First-principles data

formula, symmetry, expt., theory, ΔEf [eV per atom]
ZnRh2O4, Fd-3m, -, DFT-r2SCAN, -1.15
MgIrSb, "F-43m, No. 216", -, DFT-r2SCAN, -0.45
NaLiMgS2, "P3m1, No. 156", -, DFT-r2SCAN, -1.53
Ti2NbC, "C2/m, No. 12", -, DFT-r2SCAN, -0.48
Gd2Ge2O7, P1, -, DFT-r2SCAN, -2.77
PaAs2, "P4/nmm, No. 129", -, DFT-r2SCAN, -1.06
orthorhombic Cr2B, -, -, DFT-r2SCAN, -0.22
BaCu, "Cmcm, No. 63", -, r²SCAN+rVV10, 0.04
MnNi6Ge, Fm-3m, -, DFT-r2SCAN, -0.20
tetragonal AgInS2, -, -, HSE06+D3, -0.53
Cu2InAlSe3S, P1, -, DFT-r2SCAN, -0.69
ordered GaSe0.75S0.25, "P6_3mc, No. 186", -, r²SCAN+rVV10, -0.69
Mn3Al2B2, "Cmmm, No. 65", -, revTPSS, -0.44
PtTe, R-3m, -, vdW-DF3-opt2, -0.32
double perovskite Ba2MnWO6, -, -, r²SCAN+U, -2.79
Ca2Nb2O7, "P-1, No. 2", "Ca2Nb2O7 (P21): formation enthalpy = -3346 kJ/mol, or -3.153 eV/atom (298.15 K)", DFT-r2SCAN, -3.14
RbAgCl4, "C2/c, No. 15", -, r²SCAN+rVV10, -1.12
CaB2O4, "Pbcn, No. 60", "formation enthalpy = -2022.1 kJ/mol, or -2.994 eV/atom (298 K)", r²SCAN0, -2.96
hexagonal Bi2Ge2Te5, -, "formation enthalpy = -210 kJ/mol (powder, 298 K, EMF of concentration cells)", rev-vdW-DF2, -0.16
AgZnInTe3, "Cm, No. 8", -, r²SCAN+rVV10, -0.38
LaTe2, "Pma2, No. 28", -, DFT-r2SCAN, -1.62
AgIn3As2Te2, "P-4m2, No. 115", -, r²SCAN+rVV10, -0.33
Ti3W2O12, "Pbcn, No. 60", -, DFT-r2SCAN, -2.74
Hf2CN, "R-3m, No. 166", -, DFT-r2SCAN, -1.56